DFT results

MnFeSi2 in P4/mmm, neutral Si vacancy, 32-atom cell by PBEsol -> density of states N(E) averaged over approximately E_F ± 0.4 eV 0.738 states/eV per atom, DOS spin polarization near E_F -23.47 %, total magnetization of the cell 7.12 μ_B, maximum atom-resolved spin moment 1.276 μ_B
β′-lithium nickel phosphate by r2SCAN -> maximum atom-resolved spin moment 1.722 μ_B [expt.: LiNiPO4 (olivine, Pnma): ordered moment = 2.2 μB (for Ni)]
Pd2SeS3 in P21, Bi substituting for Se, 1 in 4 by MACE-MPA-0 (machine-learned potential) (remark: doubtful: it includes the strain energy of another functional's geometry) -> substitution energy 0.51 eV
hexagonal Ga3MnY2(10-10) slab in P63/mmc, hexagonal, 9.5 Å thick film by HSE06 -> electron work function 3.10 eV
tetragonal AlCoIrTi(110) slab in P4mm, tetragonal, 8.5 Å thick film by MACE-MPA-0 (machine-learned potential) -> surface energy 1.80 J/m²
AgGa4Al3 in C2/m, (010) surface, 4.3 Å film by PBEsol (remark: doubtful) -> density of states N(E) averaged over approximately E_F ± 0.2 eV 0.411 states/eV per atom
tetragonal ZnHg2Cd2S5 in I-4m2, tetragonal by LDA -> effective mass of electrons 0.07 m0
trigonal Sn4CuAu3 in P-3m1, trigonal by r2SCAN -> density of states N(E) averaged over approximately E_F ± 0.4 eV 0.340 states/eV per atom
BiSeBr (bismuth selenobromide), neutral Bi vacancy (V_Bi) in a sheet, 36-atom host supercell by PBEsol (remark: doubtful) -> VBM depth below vacuum 6.48 eV
tetragonal Zn2Ag4Ca in I4/mmm, tetragonal by PBEsol -> bulk modulus B_0 85 GPa
Ba2Cu4Zn5 in C2/m, (001) surface, 6.2 Å film by BLYP -> electron work function 1.87 eV
monoclinic GaIn5P3As3 in Cm, monoclinic, neutral As vacancy (V_As) (site 2 of 3), 36-atom simulation cell, with respect to the elemental phases by HSE06 (remark: doubtful: it includes the strain energy of another functional's geometry) -> formation energy E_f 3.26 eV
Sr2CaI6 in C2/m, sheet, 2 layers by HISS -> EA 2.39 eV
rhombohedral WSTe in R3m, rhombohedral, sheet, number of layers: 1 by LDA -> effective mass of electrons 0.62 m0
cubic Al2Y6O in Fm-3m, cubic, substitutional Ge on the Al site (Ge_Al), 12.5% Ge substitution by PBEsol -> density of states N(E) averaged over approximately E_F ± 0.4 eV 0.865 states/eV per atom
A15 RhNb3, substitutional Li on the Rh site (Li_Rh), on 1 of 8 sublattice sites by r2SCAN -> substitution energy 2.83 eV
monoclinic AlRuO4 in P21/c, monoclinic, substitutional N on the O site (N_O) (next to 2 Al and 1 Ru), on 1 of 24 sublattice sites by PBEsol -> density of states N(E) averaged over approximately E_F ± 0.4 eV 0.530 states/eV per atom, DOS spin polarization near E_F -12.16 %, total magnetization of the cell 2.689 μ_B, maximum atom-resolved spin moment 0.561 μ_B
trigonal BiInCsH(11-20) slab in P3m1, trigonal, 4.8 Å thick film by r2SCAN -> calculated E_g 1.33 eV
NiV, (110) film, ~9 Å slab cut parallel to the {100} planes of the cubic parent structure by r2SCAN -> electron work function 4.38 eV
tetragonal GaZrSc2N in P4/mmm, tetragonal, neutral Zr self-interstitial (Zr_i), 30-atom host supercell by HSE12s+SOC -> density of states N(E) averaged over approximately E_F ± 0.4 eV 0.414 states/eV per atom
Ti3Co2Ga3 in P-62m, (10-10) surface, 22.8 Å film by r2SCAN+rVV10 -> surface energy 2.75 J/m²
TaAs2 (tantalum diarsenide), (101) film, around 10 Å in thickness by HSE06 -> electron work function 4.79 eV
trigonal AlGaAs2 in P3m1, trigonal, substitutional Cd on the Ga site (Cd_Ga) (site 1 of 3), on 1 of 12 sublattice sites by HSE06 (remark: doubtful: it includes the strain energy of another functional's geometry) -> substitution energy 1.53 eV
tetragonal Al3In3Y2N8 in P-4, tetragonal, neutral O at an interstitial site (O_i), 32-atom simulation cell, with respect to the elemental phases by vdW-DF-C09 (remark: doubtful: it includes the strain energy of another functional's geometry) -> formation energy E_f -0.78 eV
cubic V (vanadium) in Im-3m, cubic, (111) slab, 12.0 Å thick film by HSE12 -> calculated E_g 0.00 eV [expt.: bulk V (Im-3m): band gap = 0 eV (a metal, no gap)]
monoclinic V2Te3 in C2/m, monoclinic, sheet, number of layers: 1 by BEEF-vdW -> calculated E_g 0.00 eV
Cu2Sb-type MnAlGe in P4/nmm, Co substituting for Al, 25% Co by optB88-vdW+SOC -> density of states N(E) averaged over approximately E_F ± 0.4 eV 0.539 states/eV per atom, total magnetization of the cell 9.558 μ_B, maximum atom-resolved spin moment 2.068 μ_B, largest magnitude of the atomic orbital moment μ_L 0.103 μ_B
L12 Ni3Ge, substitutional Au on the Ni site (Au_Ni), 4.17% Au substitution by r2SCAN -> density of states N(E) averaged over approximately E_F ± 0.4 eV 0.588 states/eV per atom
hexagonal GaMnMg14 in P-6m2, hexagonal, neutral Ga-on-Mg antisite defect (Ga_Mg) (next to 1 Ga, 10 Mg and 1 Mn), 48-atom host supercell by LDA (remark: doubtful) -> total magnetization of the cell 10.43 μ_B
cubic InIrY4 in F-43m, cubic, substitutional Rh on the Ir site (Rh_Ir), on 1 of 4 sublattice sites by r2SCAN -> lattice constant a 13.69 Å, average nearest-neighbor distance at the 6-coordinate dopant site 2.836 Å, volume change per atom -0.018 %
tetragonal InAlPt4Ti4Sb2 in I-4, tetragonal by MS0 -> ΔH_f -0.98 eV atom⁻¹
Ta3NbV2C6 in P4mm, neutral C vacancy (next to 1 Nb and 5 Ta), 48-atom cell by PBEsol -> density of states N(E) averaged over approximately E_F ± 0.4 eV 0.454 states/eV per atom